C3H3IN2O3 in P21/m; rVV10; softest optical mode frequency at q = 0 (negative if unstable) 35.40 cm^-1
C8H4N2S2 in P21/c, at a pressure of 6 GPa; r2SCAN+D3(BJ); volume per atom 9.3 Å3/atom; vs experiment: C8H4N2S2 (P21/c) at ambient pressure: volume 11.69 Å³/atom (153 K, diffraction)
zinc aluminate (ZnAl2O4) in I41/amd, cell parameters taken from ZnV2O4; DFT-r2SCAN; median optical transition energy E_med 12.04 eV
ZrNb2MoS8 in Imm2; GAM (remark: doubtful: it includes the strain energy of another functional's geometry); E_form -0.59 eV atom⁻¹
Al5H9 in I4mm; rev-vdW-DF2; density 0.954 g cm⁻³; ⟨d_NN⟩ 1.632 angstrom; unit-cell parameter a 8.978 angstrom; c lattice constant 6.221 angstrom; mean distance between the Al site and its first-shell neighbors 1.580 angstrom
InGaBi2 in Pmm2; DFT-PBEsol; volume per atom 34.6 Å3/atom
MnFe3Sn4 in R3; PET-OMat-S (machine-learned potential); C44 41.63 GPa; ν_H 0.376; speed of sound (longitudinal, polycrystalline) 4.151 km/s; transverse acoustic velocity v_T in polycrystalline form 1.853 km/s; θ_D from elastic constants 243.3 K
Mg2GdAu in I4/mmm; DFT-HSE06; E_form -0.31 eV atom⁻¹
lanthanum scandium oxide (LaScO3) in P2/c, cell parameters taken from LaLuO3; TASK; calculated smallest valence-to-conduction band gap at the same k-point 4.807 eV; vs experiment: unstrained LaScO3 (Pnma): band gap 6.0 eV (onset of optical conductivity)
NaP3O8 in C2/m; DFT-HSE06; calculated smallest valence-to-conduction band gap at the same k-point 6.985 eV
CrRh2 in Pnma; DFT (LDA) (remark: doubtful: it includes the strain energy of another functional's geometry); E_form -0.12 eV atom⁻¹
WMoS3Se, sheet, -1% uniaxial strain in its plane, at right angles to a shortest lattice vector; DFT-PBEsol; calculated energy gap 1.70 eV